[HSE06@PBE] Li2NbBiO6 (space group R3): calculated band gap = 2.94 eV
[RPBE] hexagonal ordered Nb0.8Ta0.2N (space group P-6m2), +2% uniaxial strain along [0001]: calculated band gap = 0.00 eV
[PBE0] monoclinic B1 Li1 Se2 (space group Cm), at 15 GPa: calculated band gap = 0.00 eV
[PW91] hcp Cu (space group P63/mmc), +2.25% biaxial strain in the (10-10) plane, other dimensions held: calculated band gap = 0.00 eV [experiment: unstrained Cu (Fm-3m): band gap = 0 eV (a metal, no gap)]
[DFT (LDA)] monoclinic Co1 Ni1 Ru2 Si8 (space group Cm), -3% uniaxial strain along [001]: calculated band gap = 0.00 eV
[HSE06@PBE] rhombohedral Al1 Ga1 O3 (space group R-3): calculated band gap = 5.49 eV [experiment: Al1 Ga1 O3 (alloy, R-3c): band gap = 6.45 eV (film, XPS energy-loss onset)]
[HSEsol] tetragonal S4 Ta1 (space group P4/mcc): calculated band gap = 0.00 eV
[PBE0] tetragonal ordered Sc0.5Al0.5N (space group P4/mmm): calculated band gap = 2.55 eV
[HSE06@PBE] MgZnO2 (space group P-4m2), +4.5% shear strain between [100] and [001]: calculated band gap = 3.53 eV [experiment: Mg0.5Zn0.5O (alloy): band gap = 4.5 eV (film)]
[LDA+U] orthorhombic Au1 Cs2 Cu1 O4 (space group Amm2): calculated band gap = 0.75 eV
[DFT (LDA)] NiCu3As2 (space group P-4m2), on the lattice of PtCu3As2: calculated band gap = 0.00 eV
[HSE06@PBE] Ge1 Se1, sheet, on the lattice of GeS: calculated band gap = 0.96 eV